Calculated properties

| Crystal | Symmetry | System | Functional | Atomic volume [Å^3/atom] | experiment |
|---|---|---|---|---|---|
| triclinic Hf₄NbWSe₆Te₆ | P1 | - | rVV10 | 27.5 | - |
| In2S2Se | R-3m | - | r2SCAN+D3(BJ) | 23.3 | - |
| monoclinic Pb₃SSe₂ | C2/m | Immm-type ordering | r2SCAN | 28.5 | - |
| tetragonal Sr₂Ca₂Sb₂Te | I4/mmm | - | LDA | 36.1 | - |
| Cd6S2SeTe3 | P3m1 | +2% uniaxial strain along [0001] | SevenNet-l3i5 (machine-learned potential) | 32.0 | - |
| orthorhombic Ti₇CoCu₈ | Pmm2 | - | EAM (force field) | 14.4 | - |
| monoclinic Cu₄Ge₂Se₃S₃ | Pm | - | PBEsol | 20.6 | - |
| Au8In3Sn | R3m | - | PBEsol | 19.9 | - |
| rhombohedral Na₃ScCl₆ | R3 | - | PBEsol+SOC | 24.4 | - |
| orthorhombic Pt₄Cu₃Ag₂ | Imm2 | - | PBEsol | 14.3 | - |
| triclinic C₈H₁₀N₂O₆ | P1 | uniaxial [100] strain of +1.2% | r2SCAN+D3(BJ) | 9.0 | unstrained C8H10N2O6 (P1): volume 9.63 Å³/atom (293 K, diffraction) |
| hexagonal Ba₂Cu₂PAs | P6̄m2 | - | rSCAN | 24.4 | - |
| tetragonal CrFePt₆ | P4/mmm | +1.6% isotropic strain within the (110) plane | PBEsol | 14.6 | - |
| orthorhombic Hf₃NiC | Cmcm | - | BEEF-vdW | 16.2 | - |
| Co4NiCu5 | Cm | -1.2% biaxial strain in the (100) plane | PET-OMat-S (machine-learned potential) | 11.2 | - |
| hexagonal MoSe₃ | P6₃22 | - | PET-OMAD-S (machine-learned potential) | 21.7 | - |